First-principles data

Pd substituting for Ge in FeGe2 in I4/mcm (1 in 16) was studied in HSE06 hybrid DFT, where its density of states within about 0.4 eV of the Fermi level equals 0.294 states/eV per atom, its spin polarisation near the Fermi level equals 1.46 %, its net spin moment of the cell equals 18.19 μB and its largest spin moment on one atom equals 2.798 μB.

A neutral Hf monovacancy in Hf2CSn in R-3m (28-atom supercell, elemental reference states) was studied in r2SCAN+SOC (remark: doubtful: it includes the strain energy of another functional's geometry), where its defect formation energy equals 3.0 eV.

The (001) face of BaPtAl2 in Cmcm (3.7 Å thick layer) was studied in HSE12s, where its work function equals 3.1 eV.

ordered Ta0.5Nb0.5N in P-3m1 was studied in DFT-LDA, where its density of states within about 0.4 eV of the Fermi level equals 0.295 states/eV per atom.

Al2B4SbPAs4 in Cm was studied in HSE12s, where its Vickers hardness (empirical estimate) equals 12.74 GPa, its longitudinal speed of sound in a polycrystal equals 7.007 km/s, its transverse speed of sound in a polycrystal equals 4.303 km/s and its elastic Debye temperature equals 553.3 K.

A neutral S-on-Te antisite in In3GaTeS3 in Pm (cell size N_atoms = 32) was studied in HSE06 hybrid DFT, where its calculated widest gap near the Fermi level equals 1.972 eV and its calculated gap between filled and empty levels equals 1.972 eV.

Within LDA (VWN), Mg substituting for Sc in ScCu5 in F-43m (25% Mg) is found to have a density of states within about 0.4 eV of the Fermi level of 0.492 states/eV per atom.

Within HSE06 hybrid DFT, the (101) face of Y5RhPd4 in P4/mmm (13.5 Å thick layer) is found to have a work function of 3.4 eV.

Mo4WAl in C2/m was studied in HSE06 hybrid DFT, where its density of states within about 0.4 eV of the Fermi level equals 0.411 states/eV per atom.

Zn substituting for Ag in K3Ag2F7 in Ccce (1 in 4) was studied in HSE06 hybrid DFT (remark: doubtful: it includes the strain energy of another functional's geometry), where its substitution energy equals -4.5 eV.

Within HSE12s, MnV2O4 in I41/amd (remark: not the ground state) is found to have a largest spin moment on one atom of 4.300 μB. As measured, MnV2O4 (Fd-3m) has an ordered moment of 4.2 μB (for Mn, roughly, at 5 K, by neutron diffraction, on a powder).

Within HSE06 hybrid DFT, Ti2V2W3 in R-3m is found to have a density of states within about 0.4 eV of the Fermi level of 0.999 states/eV per atom.

Within DFT (PBEsol), Hf2Se3 in C2/c is found to have a lowest optical phonon at the zone centre (negative if imaginary) of 45.25 cm⁻¹.

W4SnS10 in Cm was studied in r2SCAN+D3(BJ), where its lattice constant a equals 12.41 Å, its lattice constant b equals 3.236 Å, its lattice constant c equals 14.72 Å, its density equals 6.830 g/cm³, its mean distance to the nearest neighbour equals 2.416 Å and its β of the conventional cell equals 105.1 °.

A film, in (001) orientation, of Ba4InO (thickness ≈ 9 Å, indices referred to the ordered cell) was studied in DFT (PBEsol), where its lattice constant a equals 7.488 Å, its lattice constant b equals 7.488 Å, its mean distance to the nearest neighbour equals 2.662 Å and its height between the outermost atoms equals 7.219 Å.

Within DFT (PBEsol), a neutral Nb monovacancy in NbWCr2 in P4/mmm (cell size N_atoms = 32) is found to have a density of states within about 0.4 eV of the Fermi level of 0.861 states/eV per atom.

A Cd dopant on an Au site (5-fold site) in Sr2Au3Ga4Bi in C222 (1-in-9 replacement) was studied in r2SCAN meta-GGA, where its substitution energy equals 1.1 eV.

Within HSE06 hybrid DFT, ordered SnAs0.8P0.2 in I4/mmm is found to have a calculated band gap of 0.0 eV.

Y5C in R-3m was studied in HSE06 hybrid DFT, where its density of states within about 0.4 eV of the Fermi level equals 0.939 states/eV per atom.

Rh2Co3 in R-3m was studied in SevenNet-l3i5 (machine-learned potential), where its volume equals 12 Å³ per atom.

Within MACE-MPA-0 (machine-learned potential), a Ni dopant on a Co site in NbIrCo2 in P4/mmm (1-in-16 replacement) is found to have a substitution energy of -0.2 eV.

Within HISS, the (010) face of BiTaO4 in Cm (3.9 Å thick layer) is found to have a calculated smallest direct gap of 5.156 eV. Experimentally, bulk BiTaO4 (P-1) has a band gap of 2.77 eV (powder, UV-visible diffuse reflectance).

Within PBEsol+DMFT, In substituting for Sn in CrRh2Sn in I4/mmm (1 in 8) is found to have a largest lasting moment of a d shell in the paramagnet of 3.310 μB and a largest instantaneous moment of a d shell of 3.589 μB.

The (110) face of ordered Ta2W2.5Mo0.5 in P4/mmm (9.0 Å thick layer) was studied in r2SCAN meta-GGA, where its density of states within about 0.2 eV of the Fermi level equals 0.670 states/eV per atom.